DFT results

formula & symmetry & case & functional & remark & result & experiment \\
\hline
orthorhombic LiB2C5N & Pnma, #62 & - & DFT-r2SCAN & - & net magnetic moment μ 0.0 Bohr magnetons per atom & - \\
cubic K3Na2Sr3Nb4Mo4O24 & P-43m, #215 & - & DFT-r2SCAN & - & formation enthalpy -2.6 eV/atom & - \\
monoclinic lithium chromium titanium oxide (Li11Cr3Ti4O18) & C2/m, #12 & - & r²SCAN+U & - & max. atomic moment 2.42 μ_B; μ_0M 0.00 T; energy by which FM order is favored over the best competing order -40 meV per magnetic atom & - \\
spinel cadmium dichromium tetraoxide & Fd-3m, #227 & - & the calculation of magnetocrystalline anisotropy (cubic symmetry alone, to second order) & - & magnetic anisotropy constant K (r²SCAN, self-consistent) 0.00 MJ/m³; self-consistent r2SCAN magnetic anisotropy energy per magnetic atom 0.000 meV; μ0H_a (r2SCAN, self-consistent) 0.0 T; theoretical limit of the maximum energy product (self-consistent r2SCAN) 0 kJ/m³; self-consistent magnetic hardness factor κ at the r2SCAN level 0.00 & - \\
TiVMn2 & Fm-3m & - & DFT-r2SCAN & - & net magnetic moment μ 0.2 Bohr magnetons per atom & - \\
Mg2Al4ZrSiN8 & P1 & - & AFQMC on cohesion (with the RPA's size correction) & - & AFQMC atomization energy per atom 5.67 eV/atom; correlation fraction of the cohesive energy (E_coh^corr/E_coh) 36 % & - \\
Chevrel-phase NiMo6Te8 & P-1, #2 & - & DFT-r2SCAN & - & formation enthalpy -0.2 eV/atom & - \\
tetragonal vanadium gallium silicide (VGaSi2) & P4/nmm, #129 & - & DFT-r2SCAN & - & mass per unit volume 5.38 g/cc; energy above the lowest-energy combination of other phases 193 meV per atom; cohesive energy (E_coh) 4.37 eV/atom; Fermi-level density of states 0.39 per eV per atom & - \\
orthorhombic ZnTi2GeS6 & Pnma, #62 & - & r²SCAN+rVV10 & - & formation enthalpy -1.1 eV/atom & - \\
tetragonal manganese iron oxide (Mn3Fe9O16) & P-4m2, #115 & - & r²SCAN+U & - & elastic shear modulus 64 GPa; Young's modulus of elasticity 171 GPa & - \\
tetragonal manganese tin oxide (MnSn2O6) & P42/mnm, #136 & - & r²SCAN+U & - & formation enthalpy -1.9 eV/atom & - \\
rhombohedral Mg-Pt-Sn compound MgPtSn2 & R-3m, #166 & - & DFT-r2SCAN & - & net magnetic moment μ 0.0 Bohr magnetons per atom & - \\
monoclinic Be4Ga2Ge3SiN10 & C2, #5 & (061) surface & DFT-r2SCAN & may be polar & γ_surf 3.1 J/m² & - \\
monoclinic MgB3C2N & C2/c, #15 & - & diffusion Monte Carlo on cohesion (with LDA's fixed nodes, against r²SCAN) & - & change in cohesive energy on going from DFT to diffusion QMC -0.08 eV/atom & - \\
rhombohedral barium monoferrite & R-3m, #166 & - & r²SCAN+U & - & average volume per atom 16 A^3/atom & BaFe2O4 (Cmc21): volume 15.40 Å³/atom (diffraction) \\
antifluorite Rb2O & Fm-3m & - & DFT-r2SCAN & - & average volume per atom 26 A^3/atom & volume 25.52 Å³/atom (diffraction) \\
hexagonal zinc hafnium oxide (Zn3HfO5) & P63/mmc, #194 & - & DFT-r2SCAN & - & formation enthalpy -2.1 eV/atom & - \\
tetragonal Fe-Ag-Al compound FeAgAl2 & P4/mmm, #123 & - & DFT-r2SCAN & - & max. atomic moment 1.11 μ_B; μ_0M 0.00 T; magnitude of the spin polarization at the Fermi level 0.00 %; energy by which FM order is favored over the best competing order -153 meV per magnetic atom & - \\
orthorhombic iron molybdenum oxide (Fe2MoO6) & Pbcn, #60 & - & a test of r²SCAN+U's magnetic order (no splitting calculated) & not an altermagnet, but too close in energy to one to be ranked & mean AM spin splitting at the HSE06 level 0.000 eV & - \\
monoclinic Sc4Ge4NO2F27 & Pm, #6 & - & DFT-HSE06 & - & computed E_g^SOC 2.32 eV & - \\
Sc4ZrV2Fe8 & I41/a & - & DFT-r2SCAN & - & elastic shear modulus 65 GPa; Young's modulus of elasticity 162 GPa & - \\
Co3IrPt2 & P4/mmm & - & DFT-r2SCAN & - & formation enthalpy -0.1 eV/atom & - \\
tetragonal nickel palladium cadmium selenide (Ni4Pd11CdSe2) & P4/mmm, #123 & - & DFT-r2SCAN & the magnetic order is undecided & max. atomic moment 0.97 μ_B; μ_0M 0.19 T; magnitude of the spin polarization at the Fermi level 39 %; energy by which FM order is favored over the best competing order 0.0 meV per magnetic atom & - \\
tetragonal manganese aluminum germanide (Mn2AlGe) & P4/mmm, #123 & - & DFT-r2SCAN & - & mass per unit volume 6.30 g/cc; energy above the lowest-energy combination of other phases 41 meV per atom; cohesive energy (E_coh) 3.68 eV/atom; Fermi-level density of states 0.55 per eV per atom & - \\